Calculated properties

[r²SCAN] CdHg2SeTe2 (I-4m2), neutral Te vacancy, 30-atom cell: avg. 1NN radial relaxation around the defect (+ outward, − inward) = -0.116 angstrom, max. displacement of host atoms = 0.936 angstrom
[rVV10] Ti2Sn3S6Se4 (#12): lowest Γ-point phonon frequency excluding acoustic modes (imaginary reported as negative) = 32.08 1/cm
[HSE06] calcium nitride fluoride (0 0 1) (#227), film 7.4 angstroms in thickness: theoretical band gap = 2.02 eV
[HSE06] PdAl4Si (I41/amd): theoretical band gap = 0.00 eV
[PBEsol+D3(BJ)] Ga7P6As (#160), germanium on the gallium site (site 6 of 7), 1 in every 21 substituted (remark: doubtful: it includes the strain energy of another functional's geometry): substitution energy E_sub = 1.52 eV
[optB88-vdW] SC16 GaAs (Pa-3), Sc substituting for Ga, 1 in 16: theoretical energy gap between occupied and unoccupied states = 0.000 eV
[HSE06] Ga5N3As2 (#5): V/N = 15.1 Å3/atom
[r²SCAN] RbGeO6I (#149), neutral germanium self-interstitial, 27-atom supercell, elemental reference states: formation energy = 0.72 eV
[r²SCAN+D3(BJ)-ATM] Ti10Si7 (P-31m), neutral Si interstitial, 34-atom cell: N(E) within ~0.4 eV of E_F = 0.606 states/eV per atom
[HSE06] Bi2Te2Se (0 1 0) (#11), film 4.3 angstroms in thickness: theoretical band gap = 1.07 eV; vs experiment: bulk Bi2Te2Se (R-3m): band gap = 0.3 eV
[optB88-vdW] La2Ir3Ga (#166), platinum on the iridium site, 1 in every 12 substituted (remark: doubtful: it includes the strain energy of another functional's geometry): substitution energy E_sub = -0.70 eV
[WC] Co6Cu (#12): N(E) within ~0.4 eV of E_F = 1.083 states/eV per atom, spin polarization near the Fermi level = -58.65 %, maximum local spin moment = 1.592 Bohr magnetons
[LDA] Y5RuCu4, (110) film, about 7 Å thick: N(E) within ~0.2 eV of E_F = 0.822 states/eV per atom
[r²SCAN+SOC] Pd6Au5Al (Immm) (remark: doubtful: it includes the strain energy of another functional's geometry): heat of formation = -0.30 eV/atom
[PET-OMat-S (machine-learned potential)] TaNb2Mo3 (Cmmm): V/N = 16.9 Å3/atom
[r²SCAN] BaZrAs2O8 (#12), germanium on the arsenic site, 1 in every 8 substituted: total spin magnetic moment of the cell = 1 Bohr magnetons, maximum local spin moment = 0.740 Bohr magnetons
[r²SCAN] YC (C2/m), neutral Y vacancy (5-fold site), 24-atom cell: N(E) within ~0.4 eV of E_F = 0.488 states/eV per atom
[SevenNet-l3i5 (machine-learned potential)] Pb2RuBiO6 (0 0 1) (#14), film 8.3 angstroms in thickness (remark: not the ground state): surface formation energy = 0.43 J m-2
[r²SCAN] Sr2YS3 (#164), neutral interstitial xenon atom, 24-atom supercell, elemental reference states: formation energy = 7.99 eV
[PBEsol] InGaPSb (#8): V/N = 26.8 Å3/atom
[LDA] dibarium nitride (11-20) (#166), film 9.9 angstroms in thickness: theoretical band gap = 0.00 eV; vs experiment: bulk Ba2N (R-3m): band gap = 0 eV (metallic, no gap)
[HSE06] Mn2Fe3Pt2Ni3 (1 1 0) (#99), film 3.7 angstroms in thickness (remark: not the ground state): N(E) within ~0.2 eV of E_F = 0.212 states/eV per atom, maximum local spin moment = 4.528 Bohr magnetons
[PBEsol] Pt4Zn3Ga (C2/m): N(E) within ~0.4 eV of E_F = 0.217 states/eV per atom
[r²SCAN] SrCaPd4Sn2 (#187), barium on the calcium site, 1 in every 4 substituted: N(E) within ~0.4 eV of E_F = 0.492 states/eV per atom